Simulation summary

compound, symmetry, case, theory, remark, theoretical band gap [eV], measured
KTe, P63/mmc, -, HSE12, -, 1.8, -
Bi2Te3, R3m, "sheet, 1 layer", rVV10, -, 0.8, "Bi2Te3 (rhombohedral tetradymite, R-3m): band gap = 0.14 eV (film, 10 layers, 300 K, ARPES)"
CsRbAuCl, "R3m, No. 160", -, GW (G₀W₀@PBE), -, 4.7, -
Zn₂NH, "Fddd, No. 70", -, HSE, -, 1.8, -
Ca₃Pd₂Ga₃Ge, "P6̄2m, No. 189", "(101̄0) surface, 6.3-Å-thick slab", HSE, -, 0.0, -
WMo2Ge6, Immm, -, HSEsol, -, 0.0, -
YAgTeS, "Cmm2, No. 35", -, GGA-PBEsol, -, 0.5, -
La2MnNiO6, P21/c, -, GGA-PBEsol, -, 0.5, band gap = 1.4 eV
Ni₃Sn, "I4/mmm, No. 139", -, HSE, -, 0.0, "Ni3Sn (P63/mmc): band gap = 0 eV (a metal, no gap)"
Mg₂ZnO₃, "Cmmm, No. 65", "(010) surface, 19.1-Å-thick slab", HSE, -, 3.2, -
Ir₂PdGa₃, "P4/mmm, No. 123", "(101) surface, 14.0-Å-thick slab", HSE, -, 0.0, -
PdNiIn₃, "P3̄m1, No. 164", "(112̄0) surface, 6.7-Å-thick slab", HSE12s, -, 0.0, -
MgPbF₆, "R3̄, No. 148", "(112̄0) surface, 8.0-Å-thick slab", HSE12, -, 5.2, -
ZrTi4Ir, C2/m, "(010) surface, 6.7 Å film", GGA-PBEsol, -, 0.0, -
WNi3, I4/mmm, "(100) surface, 7.1 Å film", HSE, -, 0.0, -
Hf2PdSi2, C2/m, "(100) surface, 8.9 Å film", GGA-PBEsol, -, 0.0, -
L12 zirconium trialuminide, "Pm3̄m, No. 221", "(111) surface, 11.8-Å-thick slab", HSE, -, 0.0, "bulk ZrAl3 (tetragonal, I4/mmm): band gap = 0 eV (a metal, no gap)"
TiFe2Rh, F-43m, "(110) surface, 8.3 Å film", SCAN+rVV10, doubtful, 0.0, -
PdCoSb4, P21/c, -, r2SCAN+rVV10, -, 0.0, -
Bi₃InSe₆, "Cmc2₁, No. 36", -, HSE12s, -, 1.4, "Bi1.5In0.5Se3 (alloy, R-3m): band gap = 0.6 eV (film, optical)"
BaCa2Mg2Sn2, R-3m, "(10-11) surface, 13.0 Å film", HSE, -, 0.0, -
Au3In5Sn, -, "(010) film, about 14 Å thick ({110} on the underlying cubic axes)", DFT-LDA, -, 0.0, -
Nb₅Te₄, "I4/m, No. 87", "(110) surface, 21.8-Å-thick slab", HSEsol, -, 0.0, -
Mg₇InSn₂, "I4/mmm, No. 139", -, GGA-PBEsol, -, 0.0, -